Relaxed structures from a DFT study of interstitial W in LaAlO3 (R-3c)

They can include metastable forms and reference structures, such as a clean host or a free molecule. Learned potentials proposed many of the starting structures, and made any amorphous part.

A periodic cell (Al40La40O120W, charge +1, atomic moments summing to 2.8 μB), relaxed in r2SCAN:
201
Lattice="-2.6844 -4.6495 13.1107 8.0532 7.7492 8.7405 -13.4219 1.5498 4.3702" pbc="T T T"
O 1.429 2.411 3.227
La -5.372 0.004 3.296
La 0.027 0.01 3.293
O -1.25 2.18 3.267
O -2.77 -0.028 3.351
Al -8.045 1.553 4.373
Al -2.677 1.55 4.364
O -2.565 3.127 5.401
La -0.013 3.093 5.439
O 2.783 3.132 5.379
La -2.668 -1.54 5.48
O -6.788 0.673 5.487
O -1.416 0.691 5.504
O -9.465 0.922 5.47
O -4.108 0.926 5.458
O 1.263 0.924 5.464
La -5.362 3.103 5.457
Al 2.645 4.617 6.47
Al -10.727 0.008 6.567
Al -5.369 0.008 6.554
Al 0.006 0.003 6.556
O 4.1 3.789 7.508
O -6.632 -0.907 7.641
O -1.258 -0.925 7.638
O -9.311 -0.676 7.616
O -3.937 -0.663 7.611
La -2.695 1.546 7.633
La -8.046 1.551 7.645
O -9.3 3.727 7.644
O -3.943 3.732 7.633
O 1.392 3.736 7.645
O -1.277 3.944 7.577
O -6.62 3.98 7.614
O -10.843 1.525 7.702
O -5.494 1.532 7.672
O -0.131 1.511 7.679
Al -8.056 -1.537 8.738
Al -2.683 -1.53 8.736
Al -10.731 3.103 8.738
Al -5.363 3.101 8.729
Al -0.071 3.061 8.695
W 4.034 5.427 8.735
O -4.106 -2.138 9.825
O -13.277 0.024 9.807
La -10.725 0.016 9.835
O -7.932 0.041 9.789
La -5.375 0.027 9.821
O -2.546 0.021 9.798
La -0.006 -0.017 9.829
O -1.45 2.443 9.809
O -6.788 2.469 9.825
La -8.037 4.65 9.806
La -2.673 4.647 9.819
O -5.227 4.652 9.793
O -0.064 4.676 9.795
O 1.26 7.1 9.841
O 6.675 7.117 9.827
O -1.414 -2.411 9.859
O -4.113 2.221 9.86
O 1.215 2.184 9.887
O -9.474 2.259 9.887
O -1.425 6.92 9.87
O 3.967 7.064 9.963
La 2.208 4.345 10.227
Al -5.373 -3.005 10.894
Al -2.69 1.54 10.909
Al -8.044 1.553 10.922
Al -5.291 6.15 10.894
Al -0.064 6.252 10.948
Al 5.422 6.236 11.001
O -3.886 -3.732 11.954
O -10.872 -1.564 12.044
O -5.48 -1.554 12.047
O -0.124 -1.566 12.045
La -13.392 -1.535 11.992
La -8.05 -1.526 12.009
La -2.666 -1.529 12.012
O -9.312 0.634 12.012
O -3.937 0.644 12.011
O 1.436 0.592 12.018
O -11.997 0.875 11.991
O -6.616 0.861 11.975
O -1.257 0.866 11.983
La -10.729 3.099 12.02
La -5.349 3.084 12.01
O -2.777 3.07 12.048
O -6.614 5.303 12.002
O -1.286 5.315 12.038
O 4.092 5.29 12.03
O -3.931 5.482 11.972
O -5.29 7.726 12.048
La -2.683 7.758 12.021
O -0.129 7.751 12.049
O -8.132 3.035 12.068
La -0.123 3.049 12.112
O 1.347 5.538 12.088
O 2.547 3.005 12.151
Al -10.735 0.002 13.109
Al -5.358 0.003 13.104
Al 0.012 -0.015 13.107
Al -8.004 4.558 13.106
Al -2.691 4.657 13.115
Al 2.696 4.66 13.195
O -7.959 -3.032 14.145
La -10.743 -3.08 14.203
La -5.362 -3.094 14.189
O -2.541 -3.056 14.163
O -9.476 -0.857 14.237
O -4.096 -0.87 14.223
O -12.155 -0.639 14.202
O -6.781 -0.629 14.201
O -1.412 -0.621 14.205
La -8.041 1.531 14.203
La -2.703 1.54 14.22
La 2.694 1.535 14.198
O -10.611 1.558 14.166
O -5.223 1.57 14.167
O 0.137 1.58 14.152
O -6.767 3.755 14.223
O -1.414 3.778 14.228
O 3.962 3.789 14.242
O -9.467 3.968 14.225
O -4.099 4.016 14.202
O 1.268 4.033 14.248
O -7.858 6.17 14.237
La -5.335 6.211 14.203
O -2.576 6.229 14.177
La -0.012 6.21 14.216
O 2.829 6.232 14.188
O -4.077 8.46 14.265
Al -13.403 -1.536 15.304
Al -8.049 -1.549 15.29
Al -2.678 -1.548 15.287
Al -10.72 3.009 15.319
Al -5.361 3.099 15.293
Al 0.006 3.103 15.31
O -6.619 -2.253 16.327
O 1.42 2.413 16.34
O -9.305 -2.465 16.388
O -14.643 -2.438 16.403
O -11.98 -2.217 16.354
La -10.717 -0.024 16.392
O -8.162 -0.036 16.422
La -5.367 -0.011 16.378
O -2.814 -0.02 16.407
La -0.003 -0.007 16.364
O -6.619 2.172 16.374
O -1.257 2.176 16.373
O -9.302 2.391 16.363
O -3.937 2.438 16.361
La -8.056 4.644 16.388
O -5.507 4.633 16.41
O -0.138 4.625 16.435
O 5.245 4.624 16.431
La -2.679 4.655 16.397
La 2.688 4.668 16.385
O -3.941 6.833 16.388
O -6.613 7.083 16.375
Al 2.686 1.543 17.388
Al -16.022 -3.056 17.518
Al -8.037 1.542 17.475
Al -2.679 1.553 17.474
Al -5.361 6.201 17.48
O 2.834 3.198 18.432
O -10.598 -1.527 18.54
O -7.9 3.127 18.52
O -2.532 3.121 18.543
La -13.397 -1.541 18.58
O -12.156 0.668 18.602
O -6.783 0.678 18.597
O -1.427 0.671 18.579
O -9.461 0.912 18.572
O -4.098 0.92 18.564
O 1.29 0.914 18.553
La -5.36 3.097 18.557
La 0.016 3.11 18.566
O -4.103 5.316 18.592
O 1.263 5.364 18.591
O -6.781 5.577 18.58
O -1.42 5.582 18.58
Al -5.366 -0.003 19.646
Al -8.045 4.65 19.643
Al -10.724 -0.004 19.66
Al -2.679 4.655 19.66
La 3.173 1.857 20.357
La -8.029 1.544 20.737
O -0.181 1.584 20.716
O -9.308 3.721 20.706
O 1.427 3.785 20.727
O -6.626 3.977 20.726
O -1.272 3.999 20.732
O -10.868 1.52 20.767
O -5.465 1.525 20.775
La -2.705 1.542 20.752
O -3.941 3.738 20.751
Al -5.349 3.096 21.837
Al -0.036 3.195 21.847
La -7.915 4.705 22.838
O -9.387 2.217 22.866
O -6.753 2.44 22.916
O -5.262 4.684 22.906

A periodic cell (Al40La40O120W, charge +3, atomic moments summing to 0.9 μB), relaxed in r2SCAN:
201
Lattice="-2.6844 -4.6495 13.1107 8.0532 7.7492 8.7405 -13.4219 1.5498 4.3702" pbc="T T T"
O -1.296 2.149 3.196
La -5.392 0.004 3.283
La 0.082 0.034 3.326
O 1.401 2.363 3.275
O -2.871 -0.068 3.394
Al -8.049 1.546 4.387
Al -2.688 1.549 4.367
O -2.566 3.176 5.328
O -6.711 0.725 5.444
O 2.813 3.168 5.419
La -2.637 -1.53 5.525
O -1.366 0.739 5.467
O -12.043 0.781 5.472
O 1.317 0.937 5.546
La -5.355 3.103 5.459
La -0.015 3.093 5.457
O -9.386 0.913 5.573
O -4.052 0.951 5.551
Al -5.366 -0.001 6.539
Al 2.688 4.641 6.535
Al -10.717 0.021 6.584
Al 0.01 -0.003 6.564
O -6.692 -0.944 7.524
O -1.315 3.852 7.535
O 4.222 4.004 7.525
O -1.315 -0.933 7.578
O -4.008 -0.747 7.633
La -2.72 1.531 7.631
O -9.326 3.727 7.626
O -3.977 3.688 7.569
O -6.648 3.929 7.599
O -9.384 -0.747 7.678
O -5.514 1.482 7.737
O -0.15 1.457 7.718
La -8.041 1.554 7.661
O 1.386 3.692 7.673
O -10.84 1.507 7.751
O 2.737 6.025 7.907
Al -8.05 -1.543 8.745
Al -2.691 -1.55 8.742
Al -0.137 3.017 8.665
Al -5.366 3.104 8.727
Al -10.713 3.108 8.767
W 3.971 5.118 9.196
O -2.579 0.042 9.747
O -7.898 0.071 9.737
O -5.22 4.729 9.692
O -0.209 4.736 9.707
O 4.176 7.059 9.716
O -1.361 -2.35 9.835
La -0.046 -0.055 9.826
La -5.369 0.005 9.825
O -13.266 0.062 9.782
La -2.711 4.645 9.832
La -8.011 4.653 9.778
O -4.038 -2.179 9.904
La -10.716 -0.004 9.85
O 1.185 2.118 9.912
O -9.437 2.287 9.88
O -4.094 2.282 9.869
O -1.446 2.437 9.856
O -6.759 2.51 9.901
O -1.384 7.039 9.873
O 1.335 7.048 9.959
O 6.798 7.22 10
La 1.898 4.275 10.335
Al -5.368 -3.047 10.908
Al -2.708 1.518 10.905
Al -8.054 1.551 10.929
Al -5.319 6.171 10.9
Al -0.125 6.293 10.981
Al 5.545 6.324 10.992
O 4.022 5.242 11.435
O -9.348 0.586 11.945
O -6.593 5.174 11.882
O -3.989 -3.818 12.027
La -8.04 -1.548 12.01
La -2.675 -1.549 12.022
O 1.404 0.499 12.007
O -3.984 0.623 11.962
O -12.029 0.813 12.028
O -6.667 0.817 11.998
O -1.295 0.793 11.992
La -5.311 3.049 12.001
La -10.755 3.084 12.02
O -1.355 5.313 11.992
O -3.973 5.449 11.989
La -2.707 7.782 12.024
O -10.857 -1.642 12.135
O -5.486 -1.596 12.095
O -0.159 -1.63 12.129
O -8.233 3.014 12.135
O -2.779 3.024 12.109
O -5.42 7.692 12.112
O -0.158 7.728 12.115
La -0.241 2.997 12.171
O 2.438 2.967 12.205
O 1.247 5.491 12.19
Al -7.88 4.555 13.028
Al -10.716 0.002 13.121
Al -5.357 -0.001 13.107
Al -0.001 -0.046 13.14
Al -2.7 4.662 13.123
Al 2.596 4.623 13.238
O -7.574 6.318 14.043
O 2.912 6.258 14.047
O -7.944 -3.057 14.116
O -2.493 -2.995 14.103
O -5.236 1.591 14.13
O 0.131 1.609 14.126
O -10.521 1.679 14.102
O 4.055 3.897 14.092
La -10.743 -3.091 14.215
La -5.334 -3.04 14.204
O -9.416 -0.805 14.226
O -4.053 -0.804 14.237
La -8.007 1.478 14.213
La 2.676 1.525 14.239
O -6.772 3.768 14.233
O -1.383 3.827 14.239
O -9.42 4.518 14.157
La -5.225 6.227 14.199
La -0.052 6.228 14.242
O -2.579 6.256 14.158
O -6.733 -0.652 14.256
O -12.084 -0.594 14.306
O -1.383 -0.585 14.299
La -2.722 1.521 14.264
O -4.069 4.018 14.251
O 1.314 4.051 14.384
Al -8.048 -1.561 15.296
Al -13.416 -1.539 15.308
Al -2.663 -1.547 15.306
Al -5.364 3.095 15.296
Al -0.003 3.099 15.342
Al -10.822 2.972 15.389
O -14.737 -2.472 16.293
O -9.369 -2.463 16.322
O -6.641 2.165 16.345
O -9.301 2.461 16.284
O -4.014 6.865 16.322
O -12.051 -2.284 16.39
O -6.68 -2.302 16.357
La -10.717 -0.07 16.41
La -5.37 0 16.402
La 0.01 -0.008 16.396
O -1.29 2.138 16.35
O -3.97 2.367 16.358
O 1.377 2.365 16.373
O 5.234 4.599 16.444
La -8.032 4.674 16.358
La -2.698 4.651 16.415
La 2.692 4.667 16.428
O -2.802 -0.07 16.517
O -8.17 -0.041 16.455
O -5.495 4.614 16.451
O -0.174 4.581 16.511
O -6.713 7.032 16.466
Al 2.683 1.563 17.433
Al -16.046 -3.054 17.514
Al -8.045 1.571 17.465
Al -2.684 1.558 17.504
Al -5.355 6.214 17.496
O -10.604 -1.498 18.501
La -0.005 3.13 18.549
O -7.927 3.174 18.468
O -2.561 3.176 18.473
O 2.852 3.18 18.466
O 1.355 5.427 18.54
La -13.394 -1.55 18.598
O -12.143 0.712 18.644
O -6.775 0.745 18.617
O -9.464 0.953 18.576
O -4.082 0.956 18.635
O 1.28 0.972 18.602
La -5.38 3.116 18.555
O -4.024 5.406 18.575
O -1.395 0.784 18.713
O -6.699 5.568 18.666
O -1.331 5.571 18.706
Al -5.381 -0.008 19.648
Al -8.044 4.658 19.631
Al -10.728 -0.002 19.665
Al -2.68 4.634 19.671
La 2.97 1.756 20.497
O -9.382 3.76 20.635
O 1.32 3.778 20.61
La -8.033 1.561 20.732
O -4.017 3.721 20.668
O -6.697 3.896 20.746
La -5.339 6.196 20.746
O -10.839 1.505 20.825
La -2.758 1.55 20.759
O -1.344 3.783 20.754
O -5.459 1.469 20.865
Al -5.372 3.111 21.848
Al 0.001 3.14 21.85
O -5.245 4.747 22.839
O -9.394 2.301 22.919
La -7.966 4.698 22.884
O -6.729 2.49 23.009

A periodic cell (Al40La40O120W, charge +5, atomic moments summing to 0.9 μB), relaxed in r2SCAN:
201
Lattice="-2.6844 -4.6495 13.1107 8.0532 7.7492 8.7405 -13.4219 1.5498 4.3702" pbc="T T T"
La -5.233 0.108 3.177
O -2.78 -0.022 3.316
La -0.011 0.021 3.291
O -1.27 2.199 3.263
O 1.421 2.394 3.27
Al -13.412 1.555 4.379
Al -8.042 1.644 4.351
Al -2.658 1.558 4.387
O -2.546 3.119 5.438
O 2.83 3.117 5.431
La -2.651 -1.515 5.47
O -1.377 0.691 5.481
O -6.688 0.785 5.458
O -9.426 0.928 5.471
O -4.045 0.906 5.502
O 1.293 0.899 5.489
La -5.347 3.111 5.467
La 0.007 3.063 5.486
Al -5.297 0.039 6.593
Al 0.014 0 6.57
Al -10.784 0.109 6.557
Al -2.678 4.62 6.575
Al 2.699 4.641 6.555
O -9.315 -0.73 7.542
O -6.635 -0.92 7.604
O -1.264 -0.903 7.649
O -3.943 -0.714 7.628
O -3.953 3.731 7.645
O 1.422 3.743 7.632
O -9.333 3.752 7.634
O -6.643 3.938 7.64
O 4.111 3.975 7.63
O -10.838 1.515 7.709
O -5.469 1.517 7.717
O -0.119 1.529 7.684
La -8.019 1.605 7.657
La -2.656 1.554 7.663
O -1.275 3.953 7.656
O 2.567 6.19 7.663
La 5.405 6.191 7.667
Al 0.016 3.095 8.724
Al -8.01 -1.503 8.823
Al -2.655 -1.536 8.76
Al -10.725 3.075 8.761
Al -5.351 3.099 8.757
O -4.097 -2.177 9.847
O -13.296 0.017 9.824
O -7.929 0.042 9.774
O -2.556 0.032 9.807
La 0.012 -0.012 9.822
O -5.225 4.678 9.808
La -2.692 4.65 9.812
O 0.156 4.659 9.807
La 2.723 4.653 9.8
O 1.277 7.11 9.816
O 6.653 7.123 9.849
O -1.406 -2.413 9.868
La -10.757 0.016 9.881
La -5.338 0.036 9.862
O -9.445 2.234 9.853
O 1.277 2.235 9.859
O -4.075 2.257 9.892
O -6.762 2.461 9.862
O -1.392 2.465 9.868
La -8.032 4.637 9.862
O -1.417 6.863 9.876
O 3.968 6.882 9.864
Al -5.356 -3.102 10.936
Al -2.67 1.546 10.936
Al -8.053 1.551 10.929
Al -5.355 6.199 10.944
Al 0.013 6.195 10.863
Al 5.401 6.195 10.924
La 0.015 3.074 11.867
O -3.945 -3.777 12.002
O -5.502 -1.577 12.048
La -2.672 -1.572 12.008
O -9.326 0.631 11.996
O -3.954 0.64 12.018
O 1.408 0.639 12.003
O -12 0.869 12.005
O -6.645 0.851 11.99
O -1.267 0.861 12.014
La -10.724 3.095 12.025
La -5.394 3.094 12.01
O -6.619 5.272 12.021
O -1.216 5.285 12.043
O 4.158 5.266 12.007
O -3.933 5.532 12.008
O 1.484 5.543 11.964
La -2.675 7.786 11.991
O -0.066 7.773 12.006
O -10.881 -1.574 12.073
O -0.132 -1.587 12.062
La -13.433 -1.549 12.052
La -8.05 -1.534 12.058
O -8.174 3.073 12.063
O -2.756 3.058 12.124
O 2.542 3.078 12.079
O -5.481 7.72 12.073
Al -10.736 0.004 13.117
Al -5.389 -0.013 13.104
Al 0.01 -0.041 13.083
Al -8.047 4.649 13.118
Al -2.732 4.649 13.051
Al 2.791 4.644 13.058
La 0.45 6.474 13.852
La -2.792 1.442 14.149
O 0.164 1.55 14.144
O 2.822 6.246 14.132
La -10.726 -3.081 14.216
O -7.904 -3.078 14.179
La -5.325 -3.084 14.189
O -2.546 -3.062 14.171
O -9.446 -0.857 14.209
O -4.073 -0.834 14.223
O -12.144 -0.628 14.226
O -6.768 -0.644 14.223
O -1.386 -0.621 14.239
La -8.07 1.543 14.197
La 2.803 1.475 14.177
O -10.595 1.578 14.172
O -5.254 1.57 14.156
O -6.796 3.785 14.246
O -9.464 4.026 14.232
O 1.23 4.066 14.22
O -7.901 6.229 14.164
La -5.389 6.205 14.213
O -2.525 6.274 14.182
O -4.096 8.444 14.239
O 3.907 3.783 14.27
O -4.108 4.021 14.255
O -1.503 4.037 14.379
Al -2.671 -1.555 15.307
Al -13.413 -1.544 15.3
Al -8.046 -1.53 15.296
Al -10.731 3.098 15.297
Al -5.431 3.058 15.274
W 0.023 3.074 15.306
Al -1.432 5.57 15.327
O -14.682 -2.468 16.386
O -9.321 -2.425 16.358
O -6.641 -2.253 16.378
O -12.003 -2.22 16.366
La 0.039 -0.149 16.435
La -10.725 0.007 16.369
O -8.167 -0.025 16.426
La -5.384 -0.029 16.404
O -2.79 -0.032 16.43
O -6.662 2.174 16.373
O -1.294 2.216 16.373
O -4.01 2.309 16.4
O -9.337 2.411 16.388
O 1.468 2.413 16.385
La -8.036 4.628 16.381
O 5.256 4.624 16.448
O -0.277 4.749 16.41
O -3.936 6.799 16.41
O -6.61 7.068 16.358
O -5.511 4.581 16.483
La 2.819 4.714 16.465
La -3.162 4.404 16.764
Al -2.721 1.441 17.546
Al -8.044 1.528 17.473
Al 2.736 1.525 17.523
Al -5.426 6.236 17.521
O -10.596 -1.504 18.543
O -7.955 3.122 18.548
O 2.826 3.123 18.546
La -13.415 -1.53 18.557
O -12.135 0.692 18.595
O -6.761 0.698 18.605
O -1.386 0.678 18.576
O -9.436 0.897 18.598
O -4.092 0.874 18.632
O 1.278 0.922 18.571
O -2.574 3.07 18.587
O 1.263 5.298 18.572
O -6.83 5.581 18.584
O -1.451 5.577 18.588
La -5.499 3.003 18.704
La 0.029 3.077 18.733
O -4.168 5.288 18.672
Al -10.722 -0.003 19.668
Al -8.062 4.658 19.683
Al -2.682 4.655 19.753
O 1.42 3.73 20.747
O -6.628 3.961 20.737
O -1.244 3.98 20.737
O -10.846 1.524 20.799
La -8.064 1.52 20.804
O -5.502 1.519 20.811
La -2.688 1.527 20.776
O -9.313 3.73 20.769
O -3.933 3.712 20.79
Al -5.358 3.098 21.878
Al 0.012 3.101 21.864
O -5.232 4.668 22.93
O -9.451 2.221 22.992
O -6.772 2.469 22.973
La -8.033 4.641 22.968

A periodic cell (Al16La16O48W, charge +6), relaxed in HSE06:
81
Lattice="-5.3688 3.0997 8.7405 -5.3688 -3.0997 -8.7405 0 -6.1993 8.7405" pbc="T T T"
La -5.372 -3.152 -5.471
O -5.23 -4.644 -3.285
O -6.759 -2.368 -3.221
O -4.031 -2.258 -3.236
Al -4.11 -5.34 -2.161
Al -5.419 -3.049 -2.172
O -3.99 -3.928 -1.165
O -6.678 -4.065 -1.105
La -2.666 -1.59 -1.061
La -8.046 -1.765 -1.021
O -5.481 -1.63 -1.01
La -5.837 -6.513 -0.726
Al -5.323 -0.086 0.044
O -7.948 -3.119 1.047
O -2.581 -3.093 1.008
O -5.294 -7.814 1.098
La -5.342 -3.158 1.118
O -9.43 -0.865 1.116
O -6.767 -0.672 1.087
O -6.806 -5.543 1.182
O -4.096 -5.335 1.155
O -4.06 -0.868 1.155
O -1.389 -0.729 1.178
Al -8.048 -1.591 2.132
Al -2.668 -1.631 2.204
Al -5.376 -6.237 2.271
La -8.067 -4.675 3.126
O -3.932 -2.554 3.231
O -6.61 -2.314 3.223
La -5.263 0.011 3.194
O -6.662 -7.166 3.298
O -3.98 -6.973 3.274
La -2.664 -4.685 3.273
O -9.317 -2.481 3.272
O -1.282 -2.336 3.273
O -8.093 -0.025 3.281
O -5.506 -4.749 3.403
O -2.784 -0.125 3.37
Al -5.267 -3.155 4.326
Al -2.684 -7.743 4.37
Al -2.675 1.444 4.36
La -7.589 -1.328 5.127
O -5.235 -1.501 5.34
La -5.222 -6.308 5.412
O -2.62 -6.187 5.397
O -8.004 -6.1 5.361
O -4.108 -3.938 5.537
O -6.795 -3.739 5.547
La -2.675 -1.621 5.459
O -6.684 0.775 5.466
O -9.472 -3.761 5.616
O -1.388 -3.797 5.55
O -4.028 0.929 5.553
Al -2.752 -4.726 6.549
W -8.013 -4.747 6.567
Al -5.305 -0.009 6.587
O -9.357 -5.568 7.597
O -4.028 -5.629 7.604
O -6.667 -0.974 7.568
O -3.968 -0.818 7.615
O -1.347 -5.522 7.667
O -6.693 -5.344 7.656
O -8.331 -3.101 7.667
La -5.243 -3.055 7.732
O -2.801 -3.245 7.791
O -5.452 1.438 7.75
Al -8.016 -1.557 8.82
Al -2.711 -1.581 8.766
Al -5.407 2.952 8.815
O -5.268 -4.658 9.78
O -6.768 -2.437 9.849
O -4.1 -2.214 9.873
La -5.386 -0.024 9.861
La -2.764 -4.798 9.951
La -8.051 -4.696 10.005
Al -5.367 -3.132 10.936
O -6.664 -4.007 11.997
O -3.968 -3.901 11.994
O -5.418 -1.651 12.135
Al -5.413 -0.054 13.058
La -5.49 -3.221 14.149

A periodic cell (Al16La16O48W, charge +5, net moment 1 μB), relaxed in HSE06 with forces of up to 0.15 eV/Å left:
81
Lattice="-5.3688 3.0997 8.7405 -5.3688 -3.0997 -8.7405 0 -6.1993 8.7405" pbc="T T T"
La -5.371 -3.144 -5.469
O -5.211 -4.617 -3.306
O -6.762 -2.42 -3.22
O -4.041 -2.225 -3.244
Al -4.122 -5.329 -2.157
Al -5.409 -3.055 -2.176
O -3.97 -3.9 -1.185
O -6.66 -4.097 -1.101
La -2.671 -1.586 -1.068
La -8.026 -1.716 -1.049
O -5.464 -1.671 -0.988
La -5.841 -6.514 -0.724
Al -5.341 -0.081 0.019
Al -2.652 -4.651 0.08
O -7.936 -3.112 1.035
O -2.572 -3.081 1.002
O -5.274 -7.81 1.091
La -5.353 -3.148 1.116
O -9.436 -0.875 1.122
O -6.771 -0.669 1.097
O -6.82 -5.554 1.196
O -4.117 -5.298 1.162
O -4.073 -0.867 1.163
O -1.398 -0.71 1.172
Al -8.048 -1.601 2.132
Al -2.67 -1.627 2.205
Al -5.371 -6.236 2.273
La -8.068 -4.704 3.167
O -3.926 -2.568 3.24
O -6.605 -2.305 3.221
La -5.261 0.013 3.192
O -6.641 -7.2 3.28
O -3.962 -6.957 3.253
La -2.669 -4.689 3.277
O -9.307 -2.504 3.269
O -1.272 -2.322 3.26
O -8.107 -0.026 3.281
O -5.525 -4.756 3.419
O -2.795 -0.119 3.373
Al -5.279 -3.154 4.334
Al -0.05 -3.148 4.319
Al -2.69 -7.727 4.365
Al -2.663 1.469 4.381
La -7.594 -1.322 5.128
O -5.233 -1.496 5.336
La -5.282 -6.292 5.444
O -7.911 -6.188 5.355
O -2.594 -6.17 5.382
O -1.422 -3.762 5.544
O -6.814 -3.7 5.538
La -2.676 -1.604 5.463
O -6.692 0.778 5.476
O -4.041 0.924 5.547
O -4.137 -3.949 5.557
O -9.538 -3.746 5.626
Al -2.752 -4.726 6.544
W -8.04 -4.711 6.57
Al -5.302 -0.016 6.592
O -3.986 -5.658 7.614
O -9.36 -5.588 7.609
O -6.614 -5.441 7.617
O -6.652 -0.989 7.574
O -3.956 -0.813 7.606
O -1.329 -5.52 7.651
O -8.367 -3.069 7.701
La -5.265 -3.092 7.732
O -2.816 -3.255 7.802
O -5.456 1.432 7.754
Al -2.715 -1.576 8.769
Al -5.4 2.953 8.809
O -5.262 -4.65 9.776
O -6.783 -2.441 9.86
O -4.113 -2.195 9.877
La -5.379 -0.025 9.858
La -2.772 -4.798 9.952
La -8.031 -4.706 9.971
Al -5.37 -3.13 10.935
O -6.65 -4.025 11.993
O -3.963 -3.892 11.986
O -5.436 -1.657 12.144
La -5.46 -3.219 14.154

A periodic cell (Al16La16O48W, charge +4, net moment 2 μB), relaxed in HSE06:
81
Lattice="-5.3688 3.0997 8.7405 -5.3688 -3.0997 -8.7405 0 -6.1993 8.7405" pbc="T T T"
La -5.363 -3.135 -5.472
O -5.206 -4.574 -3.331
O -6.782 -2.431 -3.206
O -4.064 -2.181 -3.247
Al -5.414 -3.033 -2.179
Al -4.158 -5.28 -2.146
O -3.954 -3.846 -1.197
O -6.631 -4.134 -1.104
La -8.034 -1.673 -1.06
La -2.673 -1.582 -1.076
O -5.479 -1.681 -0.971
La -5.828 -6.548 -0.722
Al -5.353 -0.08 0.009
Al -2.654 -4.65 0.076
O -7.923 -3.109 1.022
O -2.556 -3.078 0.994
O -5.274 -7.814 1.106
La -5.361 -3.153 1.112
O -6.788 -0.652 1.098
O -6.825 -5.566 1.203
O -4.126 -5.279 1.16
O -9.458 -0.905 1.152
O -4.084 -0.867 1.167
O -1.408 -0.695 1.176
Al -8.045 -1.608 2.134
Al -2.669 -1.627 2.205
Al -5.366 -6.238 2.269
O -3.943 -6.949 3.235
La -8.046 -4.717 3.214
O -3.915 -2.582 3.237
O -6.583 -2.285 3.196
La -5.27 0.019 3.196
O -6.628 -7.214 3.278
La -2.669 -4.7 3.281
O -9.284 -2.533 3.28
O -1.257 -2.32 3.254
O -8.119 -0.035 3.291
O -5.513 -4.759 3.405
O -2.802 -0.12 3.383
Al -5.283 -3.159 4.338
Al -2.685 -7.727 4.363
Al -2.662 1.479 4.392
La -7.584 -1.359 5.133
O -7.864 -6.21 5.349
O -5.21 -1.472 5.314
La -5.314 -6.267 5.448
O -2.567 -6.161 5.371
O -4.115 -3.949 5.548
O -6.754 -3.649 5.499
La -2.674 -1.602 5.473
O -6.705 0.77 5.488
O -1.421 -3.744 5.551
O -4.056 0.94 5.554
O -9.568 -3.7 5.656
Al -2.748 -4.729 6.542
W -8.06 -4.679 6.576
Al -5.303 -0.024 6.593
O -9.416 -5.651 7.642
O -3.983 -5.67 7.606
O -6.601 -5.488 7.59
O -6.641 -1.024 7.568
O -3.943 -0.815 7.597
O -1.347 -5.531 7.654
La -5.291 -3.125 7.696
O -8.429 -3.035 7.714
O -2.824 -3.267 7.808
O -5.485 1.397 7.778
Al -2.713 -1.584 8.77
Al -5.391 2.94 8.807
O -5.258 -4.646 9.761
La -2.772 -4.794 9.95
La -8.044 -4.716 9.933
O -6.792 -2.449 9.863
O -4.118 -2.188 9.884
La -5.368 -0.041 9.858
Al -5.37 -3.132 10.936
O -6.639 -4.045 11.985
O -3.955 -3.891 11.981
O -5.439 -1.664 12.161
Al -5.412 -0.045 13.064
La -5.427 -3.207 14.19

A periodic cell (Al16La16O48W, charge +3, net moment 1 μB), relaxed in HSE06 with forces of up to 0.14 eV/Å left:
81
Lattice="-5.3688 3.0997 8.7405 -5.3688 -3.0997 -8.7405 0 -6.1993 8.7405" pbc="T T T"
La -5.328 -3.12 -5.409
O -5.254 -4.57 -3.326
O -4.104 -2.094 -3.297
O -6.762 -2.321 -3.148
Al -5.369 -3.102 -2.206
La -2.392 -1.368 -1.377
O -3.824 -3.732 -1.25
La -5.375 -6.203 -1.103
O -6.661 -4.061 -1.078
La -8.125 -1.553 -1.107
O -5.312 -1.732 -0.858
W -4.092 -2.634 0.422
O -5.143 -7.557 0.94
O -2.225 -2.954 0.872
O -3.853 -0.697 0.922
O -4.052 -4.746 1.01
O -8.242 -3.019 0.959
O -9.376 -0.686 1.095
O -6.873 -5.619 1.15
O -6.681 -0.732 1.234
O -1.247 -0.508 1.274
La -6.142 -3.481 1.592
Al -8.157 -1.463 2.221
Al -2.522 -1.436 2.225
Al -5.462 -6.322 2.257
O -4.05 -2.509 2.624
O -3.944 -6.825 3.149
O -6.667 -7.264 3.233
La -2.677 -4.611 3.205
O -9.469 -2.389 3.2
O -1.386 -2.309 3.339
La -5.376 -0.017 3.261
La -8.294 -4.748 3.394
O -6.849 -2.31 3.448
O -2.866 -0.107 3.419
O -8.205 -0.014 3.35
O -5.629 -4.795 3.452
Al -0.027 -3.078 4.384
Al -2.695 1.51 4.387
Al -5.451 -3.144 4.481
O -5.133 -1.495 5.225
O -7.95 -6.125 5.334
O -2.504 -6.119 5.324
O -3.957 -3.839 5.28
O -9.379 -3.877 5.434
La -8.061 -1.549 5.446
O -6.715 0.714 5.429
La -5.399 -6.207 5.458
La -2.642 -1.555 5.505
O -4.057 0.949 5.537
O -1.305 -3.737 5.567
O -6.678 -3.749 5.681
Al -2.681 -4.619 6.478
Al -5.322 -0.064 6.493
Al -8.062 -4.674 6.581
O -4.085 -5.516 7.427
O -9.409 -5.585 7.509
O -6.593 -1.069 7.462
O -3.983 -0.816 7.537
O -6.742 -5.552 7.654
O -1.329 -5.395 7.655
La -5.328 -3.172 7.66
O -2.831 -3.193 7.674
O -8.235 -3.216 7.774
O -5.412 1.457 7.751
Al -7.888 -1.647 8.631
Al -5.372 -6.197 8.721
Al -2.79 -1.64 8.657
Al -10.694 -6.142 8.761
O -5.257 -4.646 9.727
La -8.017 -4.718 9.831
La -2.699 -4.663 9.803
O -6.775 -2.42 9.838
O -4.117 -2.243 9.836
La -5.286 -0.002 9.815
Al -5.399 -3.143 10.893
O -6.663 -4.052 11.921
O -3.997 -3.862 11.981
O -5.474 -1.614 12.081
Al -8.054 -4.611 13.036
La -5.341 -3.091 14.167
